DFT results

With rev-vdW-DF2, we obtain for a sheet of alpha-SnSe (Pnma) (3 layers) an ionization potential of 4.6 eV. In the lab, SnSe (orthorhombic (GeS-type, Pnma)) shows an ionisation energy of 4.92 eV ((100) face, XPS secondary cut-off). Calculations on the (11-20) surface of BaCaF4 (R-3m) (10.3 Å film) with PW91 yield an ionization potential of 6.4 eV. With PW91, we obtain for a neutral sulfur antisite on the selenium site (SSe) in a sheet of ordered GaSe<sub>0.5</sub>S<sub>0.5</sub> (calculated in a cell of 36 atoms) (remark: doubtful) an ionization potential of 5.9 eV. With r2SCAN, we obtain for the (11-20) surface of NaSbTe2 (P3m1) (15.6 Å film) (remark: doubtful: the cells may differ in a second way, such as a distortion that only some of them made, so their differences needn't come from the stated change) an ionization potential of 5.3 eV. With r2SCAN, we obtain for a two-dimensional crystal of WS<sub>2</sub> (P6<sub>3</sub>/mmc, No. 194) (1 monolayer) an ionization potential of 5.9 eV. Experimentally, WS2 (R3m) has an ionisation energy of 5.74 eV (film, 1 layer). Calculations on the (0001) surface plane of A-type Lu<sub>2</sub>O<sub>3</sub> (P-3m1, No. 164) (11.4-Å-thick slab) with PBEsol yield an ionization potential of 6.5 eV. Calculations on the (110) surface of zinc-blende CdSe (F-43m) (4.4 Å film) with LDA yield an ionization potential of 5.9 eV. Experiment gives CdSe (phase not stated) an ionisation energy of 6.62 eV (single crystal, (110) face, 1x1 surface). Calculations on a sheet of ZrSnS4 (P2/m) (1 layer) with optB86b-vdW yield an ionization potential of 6.6 eV.